| compound | space group | case | method | remark | highest zone-center phonon frequency [cm-1] | measured |
|---|---|---|---|---|---|---|
| CuSn2GaO4 | C2/m, monoclinic | +3% uniaxial strain along [001], other dimensions held | r2SCAN | without LO-TO splitting | 628 | - |
| MgZn5S4Se2 | P3m1, trigonal | +1% biaxial strain in the (0001) plane | r2SCAN | without LO-TO splitting | 388 | - |
| PtCl3I | C2/m, monoclinic | +2.4% biaxial strain in the (001) plane, other dimensions held | PET-MAD-S 1.6+D3(BJ) (machine-learned potential) | without LO-TO splitting | 325 | - |
| NiInSn | I4/mmm, tetragonal | on the lattice of NiAuSn | PBEsol | without LO-TO splitting | 227 | - |
| IrSb3 | Im-3 | -0.8% biaxial strain in the (111) plane | r2SCAN | without LO-TO splitting | 215 | - |
| GeSi11C2 | R3m | -2.4% uniaxial strain along [0001], other dimensions held | r2SCAN | without LO-TO splitting | 766 | - |
| BaAg3Ge | I4mm, tetragonal | - | HISS | without LO-TO splitting | 194 | - |
| NaMg4Sb3 | P4/mmm, tetragonal | at 2 GPa | PBEsol | doubtful: differences from other cells or methods may come from unequal k-meshes, smearings or other settings; without LO-TO splitting | 283 | - |
| NaAlSe2 | C2, monoclinic | - | r2SCAN | without LO-TO splitting | 443 | - |
| Cu2HgSiSeS2Te | Cm, monoclinic | -1.5% uniaxial strain along [100] | PBEsol | without LO-TO splitting | 444 | - |
| Ti3Co | Immm, orthorhombic | +3% shear strain between [100] and [001] | HSE06 | without LO-TO splitting | 304 | - |
| LuScO2BrCl | Pmm2, orthorhombic | - | rVV10 | without LO-TO splitting | 568 | - |
| Ba2Mn2FeCoP4 | C222 | at 6 GPa | r2SCAN | without LO-TO splitting | 455 | - |
| KAgSe | P4/nmm, tetragonal | +3.6% shear strain between [001] and [110] | HSE06 | without LO-TO splitting | 143 | - |
| GaGe2SbSe5 | P3m1, trigonal | on the lattice of ScGe2SbSe5 | rVV10 | without LO-TO splitting | 223 | - |
| Cd7ZnTe8 | P3m1, trigonal | - | r2SCAN | without LO-TO splitting | 181 | - |
| Ti2NiAu | P4mm, tetragonal | -2.4% biaxial strain in the (100) plane | MACE-MPA-0 (machine-learned potential) | without LO-TO splitting | 288 | - |
| BaO | F-43m, cubic | - | PBEsol | without LO-TO splitting | 269 | BaO (Fm-3m): highest zone-centre phonon = 146 cm⁻¹ (infrared TO mode) |
| Zr3S3Se2Te | P3m1, trigonal | -0.8% biaxial strain in the (0001) plane | r²SCAN+D3(BJ) | without LO-TO splitting | 337 | - |
| Ir4PdAuZn6 | I4/mmm | - | PET-MAD-S 1.6 (machine-learned potential) | without LO-TO splitting | 230 | - |
| Rb2YScS4 | P-3m1, trigonal | - | PBEsol | without LO-TO splitting | 334 | - |
| Ge5SnN8 | R-3m | - | r2SCAN | without LO-TO splitting | 828 | - |
| BaCuSn3 | I4mm, tetragonal | - | MACE-MPA-0 (machine-learned potential) | without LO-TO splitting | 165 | - |
| Ba3SrPb2S8 | C2 | - | HSE06 | without LO-TO splitting | 321 | - |
| CoSiO3 | Pmma, orthorhombic | - | r²SCAN+rVV10 | without LO-TO splitting | 1113 | - |
| Sr2Mg3O5 | Immm, orthorhombic | - | PET-OMat-S (machine-learned potential) | without LO-TO splitting | 578 | - |
| Pb4Mg3Se2Te5 | R3m, rhombohedral | - | PBEsol | without LO-TO splitting | 271 | - |
| Cs2K2Cd4AsP3 | Cm, monoclinic | at 2 GPa | CHGNet 0.3.0 (machine-learned potential) | without LO-TO splitting | 215 | - |
| BaSb2Al2O7 | R32, rhombohedral | +1.2% uniaxial strain along [11-20] | r2SCAN | without LO-TO splitting | 997 | - |
| BaPbWO6 | P312 | at 2 GPa | r2SCAN | without LO-TO splitting | 774 | - |
| Ti2NbV2Fe | C2/m, monoclinic | -4.5% biaxial strain in the (100) plane, other dimensions held | HSE06 | without LO-TO splitting | 454 | - |
| Au2ZnSiS4 | I-4, tetragonal | - | r2SCAN | without LO-TO splitting | 479 | - |